Calculated properties

According to r2SCAN meta-GGA, the monoclinic CrAl2C2(10-1) surface in C2, No. 5 has an electron work function of 5.1 eV.
According to DFT-LDA, rhombohedral ErNiAl4Ge2 in R-3m, No. 166 has a bulk elastic modulus of 99 GPa.
According to r2SCAN meta-GGA, triclinic LaAgBi10Ta4O28 in P1, No. 1 has a D_calc of 8.99 g/cm3, a decomposition energy ΔE_d (compound minus competing phases) of 29 meV atom⁻¹ and a cohesive energy (E_coh) of 5.18 eV atom⁻¹.
According to HSE06 hybrid DFT, orthorhombic Ca2TiO4 in Pbam, No. 55 has a theoretical band gap E_g of 4.4 eV.
At the r2SCAN meta-GGA level, trigonal BaTi15C12S6 in P-31m, No. 162 shows a bulk elastic modulus of 135 GPa.
At the HSE06 hybrid DFT level, rhombohedral magnesium orthotellurate (Mg3TeO6) in R3, No. 146 shows a theoretical band gap E_g of 5.0 eV.
According to r2SCAN meta-GGA, rhombohedral ScGa3O6 in R-3, No. 148 has a shear modulus μ of 92 GPa and a Young modulus of 242 GPa.
At the r2SCAN+U level, triclinic Cu2Ti3O7 in P-1, No. 2 shows a mean atomic volume of 12 Å^3/atom.
According to r2SCAN meta-GGA, a neutral Al vacancy in AlTaN2 in P63/mmc (Al-rich) has a defect formation enthalpy ΔH_f of 2.0 eV.
At the r2SCAN+rVV10 level, α-aluminum arsenate shows a mean atomic volume of 13 Å^3/atom. Experiment gives AlAsO4 (P3121) a volume of 13.68 Å³/atom (diffraction).
At the HSE06 hybrid DFT level, tetragonal Mg5Al2Te4Se4 in I-4m2, No. 119 shows a theoretical minimum direct band gap of 2.83 eV and a theoretical band gap in the presence of spin-orbit coupling of 2.65 eV.
At the DD-r2SCANH with spin-orbit coupling level, Zn2Pt2W3MoS16 in Cmm2 shows a theoretical band gap E_g of 2.2 eV.